Computed values

[PBEsol] InN, (110) film, about 8 Å thick: work function Φ = 4.51 eV
[r2SCAN] rock salt sodium fluoride: orientationally averaged electronic relative permittivity εr,∞ = 1.816, static refractive index n(0) averaged over directions = 1.347, optical anisotropy Δn (ne − no) = 0.000 [experimental value: electronic permittivity 1.7 (from n squared), refractive index 1.327 (villiaumite, at 589 nm)]
[LDA] diantimony tritelluride [R-3m, no. 166], isolated sheet, 2 layers: E_vac − E_VBM = 4.93 eV
[BLYP] AlInN2 (110) surface [I-42d, no. 122], 9.9 Å film: conduction band minimum below the vacuum level = 3.93 eV
[PBE] PtZrSi (010) surface [Pnma, no. 62], 7.8 Å film: work function Φ = 4.39 eV
[r2SCAN] Ag10SbPS8 [Cm, no. 8]: mass density = 5.939 g/cc, mean nearest-neighbour (NN) spacing = 2.425 Å, unit-cell parameter a = 12.21 Å, cell parameter along the b axis = 7.663 Å, lattice parameter c = 8.897 Å, lattice parameter β (conventional cell) = 90.81 deg
[PBE] In2GaAl2Sb5 [Imm2], (100) surface, 9.1 Å film: surface energy = 0.43 J/m2
[optB88-vdW] AlBNP [R3m, no. 160], neutral Va_N defect, 28-atom cell, from the pure elements (remark: doubtful: it includes the strain energy of another functional's geometry): energy of formation = 5.49 eV
[PW91] aluminium antimonide (100) surface [I-4m2, no. 119], 13.7 Å film (remark: doubtful: it includes the strain energy of another functional's geometry): surface energy = 0.44 J/m2
[r2SCAN] PdMgO2 (10-10) surface [R-3m, no. 166], 3.5 Å film (remark: doubtful: it includes the strain energy of another functional's geometry): surface energy = 1.00 J/m2
[PBEsol+D3(BJ)] InSb, (110) film, about 14 Å thick, with P for the outermost Sb: calculated band gap = 0.40 eV
[PBE] PtFe3, thin (111)-oriented layer, about 11 Å thick, with Ru for the outermost Fe: calculated band gap = 0.00 eV
[PBEsol] CoMnBe2 (110) surface [Fm-3m, no. 225], 3.7 Å film: magnetization M = 1.02 μB per atom
[LDA] V2S2SeTe [P3m1, no. 156]: mean density of states in a window of roughly ±0.4 eV centred on EF = 0.763 states/eV per atom, spin polarization P close to the Fermi level = -11.01 %, highest spin moment of any atom = 0.734 Bohr magnetons
[PBE+D3(BJ)] Sb4Se5S [Pmn21], sheet, 1 layer: mean nearest-neighbour (NN) spacing = 2.689 Å, thickness d from the bottommost to the topmost atom = 6.341 Å, unit-cell parameter a = 3.975 Å, cell parameter along the b axis = 9.366 Å
[revPBE] TiZrBa2O6 [Fm-3m, no. 225], neutral Va_Zr defect, 40-atom cell (remark: doubtful: the moment doesn't fit the electron count, so bands are partly filled on this k-mesh): calculated largest eigenvalue gap in the neighborhood of the Fermi level = 2.245 eV, calculated ε(lowest unoccupied) − ε(highest occupied) = 0.000 eV [experimental value: undoped TiZrBa2O6 (alloy, Pm-3m): band gap 3.3 eV (diffuse reflectance)]